{"compound": "Mg₄SSeTe₂", "space_group": "P-42m", "method": "GGA-PBEsol", "ρ_calc [g/cm³]": 3.376, "mean nearest-neighbour (NN) spacing [Å]": 2.573, "unit-cell parameter a [Å]": 6.130, "c lattice constant [Å]": 6.066, "Mg-site bond length averaged over the 4 nearest neighbours [Å]": 2.650}
{"compound": "antiperovskite Sc₃InC", "space_group": "Pm-3m", "method": "GGA-PBE", "ρ_calc [g/cm³]": 4.593, "mean nearest-neighbour (NN) spacing [Å]": 2.467, "unit-cell parameter a [Å]": 4.557, "In-site bond length averaged over the 12 nearest neighbours [Å]": 3.222, "experiment": "a = 4.54 Å (powder)"}